Computed values

Within r2SCAN, ordered AlP0.8As0.2 in I-4m2, No. 119 (at a pressure of 1 GPa) is found to have a theoretical smallest direct gap of 1.955 eV.

Within PET-OMAD-S (machine-learned potential), SnS2 (tin disulfide) in Fd-3m, No. 227 is found to have a bulk modulus of 41 GPa. Experimentally, SnS2 (berndtite, P-3m1) has a bulk modulus of 29 GPa (single crystal, isothermal, linear P-V fit to 5 GPa, static compression).

CGe2Si5 in P3m1 was studied in HSE06 (remark: without LO-TO splitting), where its highest zone-center phonon frequency equals 652 cm-1.

Within MACE-MPA-0+D3(BJ) (machine-learned potential), As4Se5 in P21/m is found to have a lowest optical phonon at the zone centre (negative if imaginary) of 19.29 cm⁻¹.

Within HSE06, Nb2Ru in I4/mmm is found to have an elastic constant C13 of 155.1 GPa, an elastic constant C33 of 372.7 GPa, an elastic constant C44 of 74.37 GPa, a Poisson's ratio (Hill average) of 0.364, a longitudinal speed of sound in a polycrystal of 5.866 km/s and a transverse speed of sound in a polycrystal of 2.711 km/s.

Within r2SCAN, MgAgCl3 in R-3, No. 148 (+3% isotropic strain within the (0001) plane) (remark: doubtful: the cell's symmetry or starting geometry may have kept it from a lower structure) is found to have a lowest optical phonon at the zone centre (negative if imaginary) of 13.10 cm⁻¹ and a mean electronic relative permittivity of 3.224.

SrLa2O2F4 in I4/mmm, No. 139 was studied in PBEsol (remark: without LO-TO splitting), where its highest zone-center phonon frequency equals 551 cm-1.

GdVO4 (gadolinium vanadate) in P2/c, No. 13 (at the lattice parameters of GdTaO4) was studied in PBEsol+SOC, where its largest spin moment on one atom equals 6.741 μB and its largest orbital moment on one atom, in size equals 0.017 μB.

KMg4Sb3 in R-3m, No. 166 was studied in PBEsol, where its formation energy equals -0.45 eV/atom.

Within HSE06, Hf2N2O in I4/mmm, No. 139 (remark: doubtful: the pseudopotential, basis or grid may have caused an error) is found to have a theoretical band gap of 2.54 eV.

ScIn2AlN4 in Cmmm was studied in LDA, where its theoretical band gap equals 0.98 eV.

EuGe2-type barium disilicide was studied in MN12-SX, where its density of states within about 0.2 eV of the Fermi level equals 0.286 states/eV per atom and its mean Fermi velocity equals 6.269 10⁵ m/s.

WC-type zirconium monotelluride (+2.4% isotropic strain within the (10-10) plane) was studied in PBEsol, where its density of states within about 0.2 eV of the Fermi level equals 0.127 states/eV per atom, its energy relative to the unstrained cell equals 15.38 meV/atom and its mean in-plane stress, positive in tension equals 4.381 GPa.

AgAuSrSnCl6 in R3 was studied in MACE-MPA-0 (machine-learned potential), where its volume equals 30.2 Å³/atom.

ullmannite-type IrSbSe in P213 was studied in LDA, where its mean electronic relative permittivity equals 18.47, its long-wavelength refractive index (mean over directions) equals 4.298 and its birefringence (extraordinary less ordinary index) equals 0.000.

Cu2TeBr6 in R-3, No. 148 was studied in optPBE-vdW, where its lowest optical phonon at the zone centre (negative if imaginary) equals 42.96 cm⁻¹.

Within AM05, CoAl3 in P4/mmm, No. 123 (at the lattice parameters of TiAl3) is found to have a density of states within about 0.2 eV of the Fermi level of 0.490 states/eV per atom and a mean Fermi velocity of 5.861 10⁵ m/s.

Within HSE06, Sc2S2Se in Immm, No. 71 (-1% strain applied along the [001] axis) is found to have a theoretical smallest direct gap of 2.577 eV.

Within PBEsol, ordered Ge0.5Si0.5S2 in I-4, No. 82 is found to have a lowest optical phonon at the zone centre (negative if imaginary) of 101.8 cm⁻¹, a mean electronic relative permittivity of 5.906, a mean lattice thermal conductivity at 300 K of 6.523 W/(m K), a lattice thermal conductivity across the c axis at 300 K of 5.712 W/(m K), a lattice thermal conductivity along the c axis at 300 K of 8.144 W/(m K) and a mean lattice thermal conductivity at 300 K with a single isotope of each element of 6.644 W/(m K).

Sn2Pb2STe2Se in Pm was studied in r2SCAN, where its hole mass (harmonic mean over directions) equals 0.678 m_e.

LaPt4Zn2 in I4/mmm, No. 139 was studied in HSE06, where its density of states within about 0.2 eV of the Fermi level equals 0.358 states/eV per atom.

Within LDA, ordered LuSBr0.5I0.5 in Pmm2, No. 25 is found to have a hole mass (harmonic mean over directions) of 0.475 m_e.

Within r2SCAN, Lu2PdAg in P4/mmm (+1.5% uniaxial strain along [110], other dimensions held) is found to have a theoretical band gap of 0.00 eV.

P2S3 (diphosphorus trisulfide) in Pmn2_1, No. 31 was studied in rVV10, where its lattice constant a equals 10.81 Å, its lattice constant b equals 5.182 Å, its lattice constant c equals 4.455 Å, its density equals 2.104 g/cm³ and its mean distance to the nearest neighbour equals 2.162 Å.

Within LAK, Mg3Pb3Se5Te in P3m1, No. 156 is found to have a mean electron effective mass of 0.69 m_e.

PtAu5 in Cmmm, No. 65 (-1.2% isotropic strain within the (100) plane) was studied in PBEsol, where its density of states within about 0.2 eV of the Fermi level equals 0.310 states/eV per atom, its energy relative to the unstrained cell equals 2.056 meV/atom and its mean in-plane stress, positive in tension equals -1.881 GPa.

Within LDA, CdSnPAs in I212121 is found to have a volume of 25.8 Å³/atom.

CuAgZnSiSTe3 in P1, No. 1 (+0.8% isotropic strain within the (001) plane) was studied in HSE06, where its theoretical band gap equals 1.12 eV.

ordered Zn0.5Hg0.5Se in P3m1, No. 156 was studied in PBEsol, where its lowest optical phonon at the zone centre (negative if imaginary) equals 19.14 cm⁻¹.

Within PBEsol, γ-tellurium dioxide in P2_12_12_1, No. 19 (-3.6% strain applied along the [100] axis) is found to have a theoretical smallest direct gap of 3.012 eV. In experiments on unstrained TeO2 (alpha-TeO2 (paratellurite), P41212), the smallest direct gap is 3.79 eV (powder, diffuse reflectance spectroscopy).

Within TM, ReTe2 (rhenium ditelluride) in P6_3/mmc, No. 194 (remark: doubtful: it includes the strain energy of another functional's geometry) is found to have a formation energy of 0.15 eV/atom.

Cs2KMoBr3F3 in Fmm2, No. 42 was studied in LDA, where its net magnetic moment equals 0.30 μB/atom.